Calculated properties

Q: What does rev-vdW-DF2 give for HfSSe [P3m1]?
A: The V/N is 23.4 Å^3/atom.

Task: estimate the SevenNet-0 (machine-learned potential) result for SnSi$_{5}$C$_{3}$Ge$_{3}$ [P3m1] (remark: doubtful: it relaxed to a cell whose proportions differ from the given one's by over 8%).
Answer: V/N 16.3 Å^3/atom

Q: What does LDA+U give for TiCaBaO$_{4}$ [I4mm]?
A: The V/N is 13.5 Å^3/atom.

Q: What does GGA-PBEsol give for TiZr$_{3}$Si$_{4}$ [Pm] (under uniaxial strain of -2% in the [010] direction)?
A: The V/N is 16.5 Å^3/atom.

Task: estimate the r²SCAN+D3(BJ) result for AlBN$_{2}$ [Imm2].
Answer: V/N 9.5 Å^3/atom

Q: What does PET-OMAD-S+D3(BJ) (machine-learned potential) give for Cd3SSeTe [P1, No. 1] (Cm order with 71% unlike pairs)?
A: The V/N is 27.8 Å^3/atom.

Task: estimate the GGA-PBE result for Na2NbNO6 [R32].
Answer: V/N 15.5 Å^3/atom

Q: What does GGA-PBE give for Ru2CoAl3 [Pmmm]?
A: The V/N is 13.0 Å^3/atom.

Task: estimate the PBE+U result for MgZnO2 [P-6m2] (-0.75% biaxial strain in the (10-10) plane).
Answer: V/N 11.2 Å^3/atom

Q: What does PBE+D3(BJ) give for Al$_{3}$B$_{5}$N$_{8}$ [Pm]?
A: The V/N is 9.7 Å^3/atom.

Task: estimate the GGA-PBE result for Mo$_{2}$NbZr [P2/m].
Answer: V/N 17.7 Å^3/atom

Q: What does Stillinger-Weber (force field) give for CdZnS2 [P-4m2] (at 1.5 GPa)?
A: The V/N is 21.7 Å^3/atom.

Q: What does GGA-PBEsol give for ZrHf$_{4}$N$_{5}$ [I4/mmm] (biaxial ε$_{∥}$ = -1%, (001) plane)?
A: The V/N is 11.3 Å^3/atom.

Task: estimate the PET-MAD-S 1.6 (machine-learned potential) result for TiZr$_{2}$HfO$_{8}$ [I$\bar{4}$2m] (under uniaxial strain of +1.5% in the [110] direction).
Answer: V/N 11.0 Å^3/atom

Task: estimate the PBE+D3 result for BaIn2 [P4/nmm] (-3% uniaxial strain along [110]).
Answer: V/N 33.5 Å^3/atom

Task: estimate the GGA-PBE result for Nb$_{4}$Ta$_{3}$N$_{7}$ [I4/mmm] (19% unlike-species pairs, I4/mmm ordering).
Answer: V/N 10.8 Å^3/atom

Q: What does GGA-PBE give for Ti4C3N [R-3m] (-2% biaxial strain in the (0001) plane)?
A: The V/N is 9.7 Å^3/atom.

Task: estimate the LDA result for Au$_{2}$SrS$_{4}$ [I4$_{1}$/a].
Answer: V/N 21.3 Å^3/atom

Q: What does PET-OMAD-S (machine-learned potential) give for Ni$_{3}$Sb [P6$_{3}$/mmc] (biaxial ε$_{∥}$ = +0.5%, (0001) plane)?
A: The V/N is 12.5 Å^3/atom.
Experiment gives unstrained Ni3Sb (Pmmn) a volume of 13.02 Å³/atom (diffraction).

Q: What does r²SCAN give for Ti$_{2}$NbHf$_{2}$C$_{5}$ [Imm2] (biaxial ε$_{∥}$ = -1%, (001) plane)?
A: The V/N is 11.1 Å^3/atom.

Task: estimate the GFN1-xTB (tight binding) result for Al$_{2}$Ga$_{4}$P$_{3}$As$_{3}$ [Cm] (under uniaxial strain of +1% in the [010] direction).
Answer: V/N 22.7 Å^3/atom

Q: What does PET-OMat-S (machine-learned potential) give for SiGe [P$\bar{3}$m1] (under uniaxial strain of -1.5% in the [0001] direction)?
A: The V/N is 21.7 Å^3/atom.

Q: What does optB88-vdW give for MnZn [Pm-3m]?
A: The V/N is 13.1 Å^3/atom.
In experiments on it, the volume is 14.47 Å³/atom (diffraction).

Task: estimate the MACE-MPA-0 (machine-learned potential) result for Fe3Ir3AsP2 [Pm].
Answer: V/N 13.3 Å^3/atom